{"formula": "diantimony tritelluride", "sg": "R-3m", "xc": "PET-MAD-S 1.6+D3(BJ) (machine-learned potential)", "lowest optical phonon at the zone centre (negative if imaginary) [cm⁻¹]": 51.62}
{"formula": "Ta2Re2S5Se3", "sg": "Pm", "xc": "PBE+D3(BJ)", "density [g/cm³]": 8.416, "mean distance to the nearest neighbour [Å]": 2.435, "lattice constant a [Å]": 5.583, "lattice constant b [Å]": 3.226, "lattice constant c [Å]": 12.40, "β of the conventional cell [°]": 90.08}
{"formula": "AlGa3O6", "sg": "R3", "case": "(0001) biaxial strain, ε = +3%", "xc": "DFT (LDA)", "computed smallest direct gap [eV]": 2.927, "expt.": "Al0.5Ga1.5O3 (alloy, monoclinic beta, C2/m): band gap = 5.15 eV (film, XPS energy loss onset)"}
{"formula": "Sc4GaN5", "sg": "C2/m", "xc": "PET-OMAD-S (machine-learned potential)", "bulk modulus [GPa]": 198}